First-principles data

1. tetragonal Mn2IrTe in P4/nmm, no. 129: r2SCAN ρ 8.74 g/cm^3, atomization energy per atom 4.41 eV/atom, density of states at the Fermi energy 0.635 per eV per atom
2. MgZn2-type Mo2Ni3Si: r2SCAN (remark: the magnetic order is undecided) net magnetization 0.24 μB/atom
3. tetragonal Nd2Cr9O10 in P-42m, no. 111: r2SCAN strain ε of the best symmetry-retaining coincidence lattice with Fe(001) 1.1 %, minimal coincident interface area (MCIA) with Fe(001) at 2% tolerance 16 Å², misfit strain for the best simple symmetry-preserving match to Fe(001) 1.1 %, epitaxial strain on Fe(001) (best simple match) 1.1 %
4. cubic HfRe in Pm-3m, no. 221: r2SCAN net magnetization 0.00 μB/atom
5. tetragonal Ba8Sb4H2O in I4/mmm, no. 139: r2SCAN+rVV10 strain ε of the best symmetry-retaining coincidence lattice with Si(001) 4.9 %, minimal coincident interface area (MCIA) with Si(001) at 2% tolerance 133 Å², epitaxial strain on Si(001) (best simple match) 4.9 %
6. FeAlO3 in R3c: r2SCAN+U E_form -2.52 eV/atom
7. BiFeO3 in P4mm: r2SCAN+U net magnetization 0.00 μB/atom; vs expt.: BiFeO3 (perovskite): saturation moment per atom 0.01 μB (in a saturating field, 5 K, weak ferromagnetism of canted antiferromagnet, epitaxial film, SQUID magnetometry)
8. Mn7NiSn in P3m1: r2SCAN V/N 14.9 Å³/atom
9. K6BeMoO4F6 in R3m: r2SCAN ρ 2.80 g/cm^3, energy above the convex hull of competing phases 32 meV per atom, atomization energy per atom 4.53 eV/atom
10. tetragonal YMnSi in P4/nmm, no. 129: r2SCAN net magnetization 0.00 μB/atom
11. Co2MnAl in Fm-3m: PBE net magnetization 1.00 μB/atom; vs expt.: saturation moment per atom 1.01 μB (L2_1 Heusler)
12. hexagonal LiF in P6_3/mmc, no. 194: r2SCAN reduction limit V_red (vs. Li) 0.00 V, specific capacity for lithium removal in the first oxidation step 1033 mAh/g, Li capacity of the first reduction step 0 mAh/g
13. tetragonal Zn2Co3Se5 in I-4m2, no. 119: r2SCAN V/N 21.8 Å³/atom
14. YAP (YAlO3): r2SCAN E_form -3.64 eV/atom; vs expt.: formation enthalpy -1813.4 kJ/mol, or -3.7589 eV/atom (perovskite, 298 K)
15. SrHfO3 in Pnma: HSE06 calculated energy gap 5.85 eV; vs expt.: SrHfO3 (Pnma): band gap 6.1 eV (film, spectroscopic ellipsometry)
16. tetragonal Li2SrF4 in I422, no. 97: r2SCAN specific capacity for lithium removal in the first oxidation step 302 mAh/g, Li capacity of the first reduction step 881 mAh/g
17. hexagonal MnAs: r2SCAN strain ε of the best symmetry-retaining coincidence lattice with Si(111) 2.7 %, minimal coincident interface area (MCIA) with Si(111) at 2% tolerance 154 Å², misfit strain for the best simple symmetry-preserving match to Si(111) 2.7 %, epitaxial strain on Si(111) (best simple match) 2.7 %
18. tetragonal RbFe2F6 in P4_2/mmc, no. 131: r2SCAN+U net magnetization 0.00 μB/atom
19. Cs2MnCl4 in I4/mmm: r2SCAN+U+rVV10 E_form -2.07 eV/atom; vs expt.: Cs2MnCl4 (phase not stated): formation enthalpy -333.8 kcal/mol, or -2.068 eV/atom (298 K, solution calorimetry)
20. monoclinic LaCoO(BO3) in Pm, no. 6: r2SCAN ρ 5.36 g/cm^3, energy above the convex hull of competing phases 171 meV per atom, atomization energy per atom 6.30 eV/atom, density of states at the Fermi energy 0.15 per eV per atom
21. tetragonal CsFeF4 in P4/mmm, no. 123: r2SCAN+U net magnetization 0.00 μB/atom
22. cubic perovskite SrCrO3: r2SCAN net magnetization 0.00 μB/atom
23. monoclinic BaFeON in P2_1, no. 4: r2SCAN V/N 16.6 Å³/atom
24. cubic LiCl in F-43m, no. 216, partner: Li(001): PBEsol work of adhesion to Li(001) (PBEsol) 0.21 J/m², wetting ratio with the lithium (001) surface calculated using the PBEsol functional 0.21, interfacial energy γ_int against Li(001) from DFT-PBEsol 0.52 J/m²
25. Sr3AlO4F in I4/mcm: HSE06 calculated minimum direct band gap 6.30 eV
26. hexagonal Ta3Ni5Si in P6_3/mcm, no. 193: r2SCAN net magnetization 0.37 μB/atom
27. trigonal La2Mn2Co13Br2 in P321, no. 150: r2SCAN V/N 17.0 Å³/atom
28. tetragonal BaSr2AlO4F in I4/mcm, no. 140: HSE06 calculated minimum direct band gap 6.21 eV
29. Fe3In2F15 in P4/mmm: r2SCAN+U net magnetization 0.00 μB/atom
30. rhombohedral CrMoO3 in R-3, no. 148: r2SCAN+U E_form -2.15 eV/atom
31. hexagonal Sc2CBr in P6_3/mmc, no. 194: r2SCAN V/N 17.0 Å³/atom
32. NaMn2GaO4 in I-42m: r2SCAN V/N 13.0 Å³/atom